{"compound": "CaCePd2As2", "space_group": "Pmma", "system": "uniaxially strained by -2.4% along [001]", "method": "DFT-r2SCAN", "magnetic moment per atom [μB/atom]": 0.1}
{"compound": "CrMn2AlB4", "space_group": "Pmmm", "method": "rSCAN", "remark": "doubtful: it includes the strain energy of another functional's geometry", "heat of formation [eV/atom]": -0.3}
{"compound": "Ga3In4As4Sb3", "space_group": "R3m", "system": "at 4 gigapascals", "method": "DFT-PBEsol", "cell volume per atom [A^3/atom]": 27}
{"compound": "VSe", "space_group": "P63/mmc", "experiment": "a = 3.58, c = 5.977 Å (NiAs type)", "method": "DFT-r2SCAN", "remark": "not the ground state", "a-axis length [Å]": 3.789, "unit-cell parameter c [Å]": 6.199, "density [g/cm3]": 5.599, "average distance from each atom to its closest neighbor [Å]": 2.681, "minimum first-shell distance around Se [Å]": 2.681, "d_max from Se to its first coordination shell [Å]": 2.681}
{"compound": "Mg2Zn3SSe4", "space_group": "R3m", "method": "PET-OMat-S (machine-learned potential)", "heat of formation [eV/atom]": -0.9}
{"compound": "TaPtSSe3", "space_group": "P3m1", "method": "HSE06+D3(BJ)", "DOS within ~0.2 eV of E_F [states/eV per atom]": 0.297}
{"compound": "AuInS2", "space_group": "P42/m", "system": "ε_biax = +0.5% in the (001) plane", "method": "LAK", "remark": "doubtful", "hole eff. mass (directional harmonic avg.) [m_e]": 1.559}
{"compound": "WCo4Pt", "space_group": "F-43m", "method": "TM", "magnetic moment per atom [μB/atom]": 0.8}
{"compound": "Ba4AsO6", "space_group": "R-3c", "method": "DFT-HSE06", "elastic modulus C44 [GPa]": 22.11, "ν_H": 0.272, "isotropic aggregate V_P [km s⁻¹]": 4.162, "isotropic aggregate V_S [km s⁻¹]": 2.329, "Debye temperature from elastic wave velocities [K]": 295.8}
{"compound": "ordered Cs2Cd0.5Zn0.5Sn", "space_group": "C2/m", "method": "revM06", "computed energy band gap [eV]": 2.0}
{"compound": "pyrochlore Ca2Ta2O7", "system": "uniaxially strained by -0.8% along [111]", "experiment": "unstrained Ca2Ta2O7 (Fd-3m): volume = 12.67 Å³/atom (diffraction)", "method": "DFT-PBEsol", "cell volume per atom [A^3/atom]": 13}
{"compound": "Mn3Fe2Pd", "space_group": "P3m1", "method": "DFT-r2SCAN", "remark": "not the ground state", "heat of formation [eV/atom]": 0.1}